DFT results

compound & space group & case & expt. & functional & remark & calculated bandgap energy [eV] \\
\hline
InBPAs & R3m & at 5 GPa & - & DFT (PBE) & - & 0.00 \\
Ga$_{3}$B$_{2}$NP$_{4}$ & No. 160 & under +4.5% shear between [0001] and [11$\bar{2}$0] & - & rSCAN & doubtful: the gap is so narrow that the bands may be crossed or inverted & 0.02 \\
AlInZn$_{3}$O$_{6}$ & No. 160 & - & - & DFT (PBEsol) & - & 1.29 \\
AlZr$_{6}$SiC$_{4}$ & No. 187 & - & - & r2SCAN+rVV10 & - & 0.00 \\
ZrGeSi$_{4}$N$_{8}$ & No. 6 & under uniaxial strain of +1% in the [001] direction & - & HSE06@PBE & - & 3.85 \\
Bi$_{5}$AsSe$_{3}$Te$_{3}$ & No. 156 & - & - & r2SCANh & doubtful: the step to a band edge, which was taken from another method's bands, may not hold here & 0.65 \\
Zn$_{4}$HgS$_{5}$ & No. 160 & under uniaxial strain of -1% in the [1$\bar{1}$00] direction & - & revPBE & - & 1.20 \\
AlB$_{2}$N$_{3}$ & No. 186 & +1% biaxial strain parallel to (0001), zero out-of-plane strain & - & HSE06@PBE & - & 5.28 \\
strontium zirconium trioxide (SrZrO$_{3}$) & No. 99 & - & - & PW91 & - & 3.36 \\
GaInSe$_{2}$ & - & nanosheet, isotropic in-plane strain of +4.8% & - & HSE06@PBE & - & 1.49 \\
In2ClI & P4/mmm & - & - & rSCAN & - & 1.00 \\
PbHgZnS3 & P3m1 & - & - & DFT (PBEsol) & - & 0.69 \\
PbAl2ZrO6 & R32 & - & - & DFT (LDA) & - & 2.13 \\
Cd$_{5}$SeTe$_{4}$ & No. 139 & under 2 GPa & Cd5SeTe4 (alloy, F-43m) at ambient pressure: band gap = 1.43 eV (photoluminescence) & DFT (r2SCAN) & - & 0.00 \\
high quartz (silicon(IV) oxide) & - & - & SiO2 (amorphous): band gap = 8.9 eV (approximate) & PBE0@PBE & - & 8.29 \\
Zn2SSe & P3m1 & - & - & DFT (r2SCAN) & - & 2.06 \\
PbAs2Se2Te2 & R-3m & - & - & hybrid DFT (HSE06) & - & 0.55 \\
HfAl$_{2}$BaO$_{6}$ & No. 155 & under 3 GPa & - & HSE06@PBE & - & 4.99 \\
anatase TiO2 & I41/amd & +4.5% shear strain between [110] and [001] & unstrained TiO2 (anatase, I41/amd): band gap = 3.2 eV & hybrid DFT (HSE06) & - & 3.57 \\
AlGa$_{2}$B$_{3}$N$_{6}$ & No. 174 & - & - & PBE+D3(BJ) & - & 2.63 \\
IrBiBa$_{2}$O$_{6}$ & No. 225 & - & - & LAK & - & 0.00 \\
LiNaO$_{2}$ & No. 156 & - & - & HSEsol & - & 3.95 \\
SnTiPb$_{2}$O$_{6}$ & No. 225 & +2% [110] uniaxial strain, lateral dimensions fixed & - & mBJ & - & 3.05 \\
V$_{3}$HfS$_{4}$O$_{4}$ & No. 65 & in the HfW$_{3}$S$_{4}$O$_{4}$ lattice & - & DFT (PBE) & - & 0.00 \\
SnSiO4 & P21 & - & - & HSE06@PBE & - & 4.35 \\
Al$_{3}$Te$_{4}$ & No. 227 & in the In$_{3}$Te$_{4}$ lattice & - & PBE+D3(BJ) & - & 0.00 \\
HfSSe & No. 6 & -1.5% biaxial strain parallel to (001), zero out-of-plane strain & - & DFT (PBEsol) & - & 0.00 \\
Ga$_{2}$YSc$_{3}$N$_{6}$ & No. 8 & in the Sc$_{3}$YAl$_{2}$N$_{6}$ lattice & - & DFT (PBEsol) & - & 1.77 \\
Ga$_{4}$ZnCdO$_{8}$ & No. 216 & under 5 GPa & - & DFT (LDA) & - & 2.13 \\
Li6LaYAs4 & P2/m & - & - & AM05 & - & 0.23 \\
θ-aluminum(III) oxide & No. 12 & - & band gap = 7.4 eV (θ) & revPBE & - & 4.49 \\
HfTi2N3 & P-3m1 & +1.6% biaxial strain in the (11-20) plane, other dimensions held & - & optB88-vdW & - & 0.00 \\